Simulation summary

PBEsol run on PdPtTe₂ in P3̄m1, neutral Te antisite on the Pt site, calculated in a cell of 36 atoms finished: average outward movement of the atoms coordinating the defect site = 0.152 angstrom, largest host-atom relaxation distance = 0.219 angstrom
r²SCAN run on Ta₂VN₃ in P3 finished: electronic density of states near the Fermi level (within about 0.4 eV) = 0.167 states/eV per atom
PBE run on SnGe2Si5 in R3m, neutral Ge-on-Sn antisite, 32-atom cell finished: average outward movement of the atoms coordinating the defect site = -0.116 angstrom, largest host-atom relaxation distance = 0.130 angstrom
rigid-ion Morse (force field) run on Mg₂Ti₃SnO₁₀ in Cm finished: GH = 74.16 GPa, VRH-averaged elastic modulus E = 192.7 GPa, highest Γ-point phonon frequency of the simulation cell = 876.1 1/cm, energy relative to the composition-weighted average of MgTi₂O₅ and MgSn₂O₅ in their Cmcm forms = 11.97 meV/atom, Hill-averaged Poisson ratio = 0.299, longitudinal sound velocity vl (polycrystalline) = 7.956 km/s
SCAN run on LuNbO₄ in I4₁/amd finished: calculated Eg = 4.49 eV
PBE run on Li4WO4 in I4/m, (101) surface, 11.7 Å film finished: surface energy = 0.22 J/m²
r²SCAN+rVV10 run on PbO in Pmn2₁, free-standing 2D crystal, layer number N = 1 (remark: doubtful: it includes the strain energy of another functional's geometry) finished: formation energy from the elements = -1.20 eV per atom
PBE run on BaNb₂O₆ in P3̄1m finished: hole effective mass (harmonic mean over directions) = 1.153 m₀, GH = 32.86 GPa, VRH-averaged elastic modulus E = 87.51 GPa, elastic stiffness coefficient c11 = 196.2 GPa, elastic stiffness coefficient c12 = 110.5 GPa, elastic stiffness coefficient c13 = 43.55 GPa
PBE run on Sc4ZrTi2O12 in R-3 finished: theoretical density = 4.261 g/cm^3, mean nearest-neighbour (NN) spacing = 2.012 angstrom, unit cell dimension a = 5.247 angstrom, lattice parameter c = 27.40 angstrom, mean bond length at the Ti site for 6-fold coordination = 1.995 angstrom, mean bond length at the Zr site for 6-fold coordination = 2.116 angstrom
HSE06@PBE run on SrFCl(112̄0) surface in P6₃/mmc, 8.2 Å thick finished: CBM depth below vacuum = 1.20 eV
HSE06@PBE run on HfZrO₄(010) surface in Pmmn, 3.6 Å thick finished: ionisation energy = 7.31 eV
r²SCAN+D4 run on β-cristobalite SiO2 in I-42d, (110) surface, 10.6 Å film finished: CBM depth below vacuum = 4.08 eV; vs measured: SiO2 (amorphous): electron affinity 0.9 eV (298 K)
HSEsol run on SbSI in Pnma finished: calculated widest DOS gap near the Fermi level EF = 2.095 eV, calculated energy gap between occupied and unoccupied states = 2.095 eV; vs measured: band gap 1.89 eV (paraelectric orthorhombic Pnma, single crystal, 300 K, optical absorption spectroscopy)
PBEsol run on Pb₂ZrTiO₆ in P4/mmm finished: volume per atom = 13.1 A^3/atom
revPBE run on Sr₂LaTaAs₄ in C2/m finished: electronic density of states near the Fermi level (within about 0.2 eV) = 0.200 states/eV per atom
r²SCAN+rVV10 run on LaYGeI₂ in R3m finished: calculated Eg = 0.46 eV
PBE run on Al₃P₂As(100) surface in I4̄m2, 3.9 Å thick finished: ionisation energy = 5.79 eV
r²SCAN run on Ni3Ru5Ge2Si2 in Pm finished: volume per atom = 12.6 A^3/atom
vdW-DF-C09 run on Co₆Pd(100) surface in C2/m, 12.6 Å thick finished: electronic density of states near the Fermi level (within about 0.2 eV) = 1.156 states/eV per atom, spin polarisation in the vicinity of the Fermi level = -73.42 %, largest local spin magnetic moment μ_spin = 1.882 μ_B
PBEsol run on RuRh(001) surface in C2/m, 8.2 Å thick finished: surface energy = 2.97 J/m²
PET-OMat-S (machine-learned potential) run on AuFeTe2 in P-3m1 finished: formation energy from the elements = 0.06 eV per atom
r²SCAN run on SnGeSi in Imm2, (100) surface, 6.2 Å film, hydrogen-capped finished: CBM depth below vacuum = 3.31 eV
PBE run on Al₄GeO₈(001) surface in C2/m, 15.1 Å thick finished: calculated minimum direct energy gap = 2.004 eV
PBEsol run on Na₂ClF(110) surface in P4/mmm, 8.0 Å thick finished: surface energy = 0.10 J/m²